Computed values

With r2SCAN, we obtain for B<sub>3</sub>As<sub>2</sub>Sb (I-4m2) (+2% biaxial strain in (001), no Poisson relaxation) a calculated E<sub>g</sub>^dir of 0.950 eV.
Calculations on orthorhombic LaInO3 (Pnma) with LDA yield a calculated E<sub>g</sub>^dir of 2.785 eV.
With LDA, we obtain for TaNaLi<sub>2</sub>S<sub>4</sub> (P-42m) (+4.5% (001) biaxial strain) a calculated E<sub>g</sub>^dir of 3.254 eV.
With HSEsol, we obtain for InYSc<sub>6</sub>O<sub>12</sub> (R-3) a calculated E<sub>g</sub>^dir of 6.154 eV, a hole effective mass (harmonic mean over directions) of 2.162 m₀, a Hill-averaged shear modulus G<sub>H</sub> of 79.62 GPa, a polycrystalline Young's modulus (Hill) of 209.1 GPa, a single-crystal elastic constant C11 of 297.8 GPa and a single-crystal elastic constant C12 of 114.1 GPa.
With HSE06, we obtain for Ga<sub>3</sub>P<sub>2</sub>Sb (P3m1) a calculated E<sub>g</sub>^dir of 0.518 eV. Experiment gives Ga3P2Sb (alloy, F-43m) a band gap of 1.65 eV (film).
Calculations on AlGa<sub>2</sub>BP<sub>4</sub> (P3m1) (+3% biaxial strain in (10-10), no Poisson relaxation) with HSE06 yield a calculated E<sub>g</sub>^dir of 1.240 eV, a strain energy per atom of 24.41 meV atom⁻¹ and an average in-plane normal stress (+ tensile, − compressive) of 6.693 GPa.
With HSE06, we obtain for LiTiNO (Pmmn) a calculated E<sub>g</sub>^dir of 2.236 eV.
With PBEsol, we obtain for InTaO4 (Cmmm) (+1.5% biaxial strain in the (001) plane) a calculated E<sub>g</sub>^dir of 2.404 eV.
With HSE06, we obtain for AlN (R3m) (uniaxial strain ∥ [0001]: +0.8%) a calculated E<sub>g</sub>^dir of 5.603 eV. In experiments on AlN (F-43m), the smallest direct gap is 5.93 eV (film, spectroscopic ellipsometry).
With HSE06, we obtain for SrBaAsI (R3m) (using the BaSrSbI cell parameters) a calculated E<sub>g</sub>^dir of 2.279 eV.
With HISS, we obtain for ordered Cd<sub>0.75</sub>Zn<sub>0.25</sub>O (P-43m) (-1% (110) biaxial strain) a calculated E<sub>g</sub>^dir of 2.020 eV, a strain energy per atom of 1.442 meV atom⁻¹ and an average in-plane normal stress (+ tensile, − compressive) of -1.543 GPa. When unstrained Cd0.75Zn0.25O (alloy, Fm-3m) is measured, the optical gap is 2.8 eV.
With HSE06, we obtain for Li<sub>2</sub>NaKSe<sub>2</sub> (P4mm) (using the KNaLi<sub>2</sub>S<sub>2</sub> cell parameters) a calculated E<sub>g</sub>^dir of 3.487 eV.
With SCAN, we obtain for HfMgN<sub>2</sub> (R-3m) a calculated E<sub>g</sub>^dir of 2.734 eV.
Calculations on rhombohedral Al<sub>4</sub>C<sub>3</sub> (+2% (10-10) biaxial strain) with DD-r2SCANH yield a calculated E<sub>g</sub>^dir of 3.062 eV.
Calculations on AlGa<sub>2</sub>P<sub>2</sub>N (Imm2) with r2SCAN yield a calculated E<sub>g</sub>^dir of 0.905 eV.
Calculations on In<sub>7</sub>As<sub>2</sub>Sb<sub>5</sub> (R3m) (uniaxial strain ∥ [11-20]: +0.75%) with revPBE0 yield a calculated E<sub>g</sub>^dir of 0.381 eV, a strain energy per atom of 0.465 meV atom⁻¹ and a uniaxial stress (tension positive) of 0.548 GPa.
Calculations on CsScO2 (P63/mmc) with r2SCAN yield a calculated E<sub>g</sub>^dir of 3.424 eV.
Calculations on NaTaOCl4 (C2) (-2.4% biaxial strain in the (100) plane, other dimensions held) with MS-PBEl yield a calculated E<sub>g</sub>^dir of 3.005 eV.
Calculations on Na2Li2BaP2 (R-3m) with PBEsol yield a calculated E<sub>g</sub>^dir of 1.161 eV.
Calculations on In3Ga3AlAs7 (R3m) with MN12-SX yield a calculated E<sub>g</sub>^dir of 0.400 eV.
Calculations on RaNa<sub>4</sub>P<sub>2</sub> (R-3m) (-3% uniaxial deformation along [1-100], cell otherwise fixed) with N12-SX yield a calculated E<sub>g</sub>^dir of 1.452 eV, a strain energy per atom of 6.069 meV atom⁻¹ and a uniaxial stress (tension positive) of -2.384 GPa.
Calculations on TaGa<sub>2</sub>AsO<sub>8</sub> (Cmmm) (-3.6% biaxial strain in (010), no Poisson relaxation) with r2SCAN+D3(BJ)-ATM+SOC yield a calculated E<sub>g</sub>^dir of 2.444 eV.
With GW (G0W0 from HSE06), we obtain for Ga<sub>6</sub>Se<sub>5</sub>S (P3m1) a calculated E<sub>g</sub>^dir of 2.440 eV.
With r2SCAN, we obtain for Cd<sub>2</sub>Pb<sub>3</sub>S<sub>5</sub> (R-3m) a calculated E<sub>g</sub>^dir of 1.259 eV.